Simulation summary

With r2SCAN meta-GGA, we obtain for Pt2GeSi2 in P63/mmc (on the lattice of Pt2SnSi2) a density of states within about 0.2 eV of the Fermi energy of 0.348 states/eV per atom.

With SevenNet-0 (machine-learned potential), we obtain for tetragonal ZrSr2O2Se2 in I4/mmm, tetragonal a c44 of 15.37 GPa, an isotropic Poisson ratio (VRH) of 0.288, a longitudinal wave velocity of the polycrystalline aggregate of 4.601 km s⁻¹, a transverse wave speed cT in a polycrystalline solid of 2.510 km s⁻¹ and an elastic Debye temperature θD of 302.5 K.

With HSE06 hybrid DFT, we obtain for cubic Mg6GeO8 in Fm-3m, cubic (ε_biax = +1.6% in the (001) plane) an electron effective mass of 0.36 mₑ.

Calculations on monoclinic GaInLi2Se2Te2 in C2, monoclinic with DFT (PBEsol) yield a min. optical phonon freq. at Γ (imag. as negative) of 50.60 1/cm.

With DFT-LDA, we obtain for cubic Ni7W in Fm-3m, cubic (+2.4% [111] uniaxial strain, lateral dimensions fixed) (remark: doubtful) a magnetic moment per atom of 0.00 μB/atom.

Calculations on tetragonal In8PdCe2 in P4/mmm, tetragonal (under uniaxial strain of -1.5% in the [100] direction) with DFT (PBEsol) yield a calculated band gap of 0.00 eV. In the lab, unstrained In8PdCe2 (P4/mmm) shows a band gap of 0 eV (a metal, no gap).

Calculations on tetragonal Ga2TiMg in P4/mmm, tetragonal with DFT (PBEsol) yield a c13 of 59.70 GPa, a c33 of 177.4 GPa, a c44 of 69.10 GPa, an isotropic Poisson ratio (VRH) of 0.211, a longitudinal wave velocity of the polycrystalline aggregate of 5.742 km s⁻¹ and a transverse wave speed cT in a polycrystalline solid of 3.476 km s⁻¹.

With B3PW91, we obtain for tetragonal PtHfO4 in I41md, tetragonal a calculated band gap of 3.05 eV.